Simulation summary

| compound | symmetry | functional | energy of formation [eV per atom] | measured |
|---|---|---|---|---|
| CaMg2Bi2 | P-3m1 | BLYP | -0.66 | - |
| Cs2CO3 | P21/c | BEEF-vdW | -1.78 | formation enthalpy -1139.7 kJ/mol (298 K) |
| rock-salt BaO | Fm-3m | vdW-DF3-opt2 | -2.76 | formation enthalpy -553.5 kJ/mol (NaCl type, 298 K) |
| zinc-blende BeSe | F-43m | SCAN | -0.94 | - |
| chalcopyrite AlCuTe2 | - | SCAN | -0.38 | - |
| C2Gd | I4/mmm | r2SCANh | -0.28 | formation enthalpy -25 kcal/mol (298 K) |
| B11 AgTi | P4/nmm | r²SCAN | -0.06 | formation enthalpy -3.199 kJ/mol, or -0.01658 eV/atom (powder, direct synthesis calorimetry) |
| In2Li2Se6Si | Cc | r²SCAN | -0.91 | - |
| K4Nb6O17 | Pna21 | r2SCANh | -2.82 | - |
| ilmenite FeTiO3 | R-3 | LAK | -2.60 | formation enthalpy -295.6 kcal/mol (ilmenite, 298 K) |
| Mg2Pb | Fm-3m | AM05 | -0.04 | formation enthalpy -52.72 kJ/mol, or -0.1821 eV/atom |
| Th3P4-type La3Te4 | - | LAK | -1.66 | - |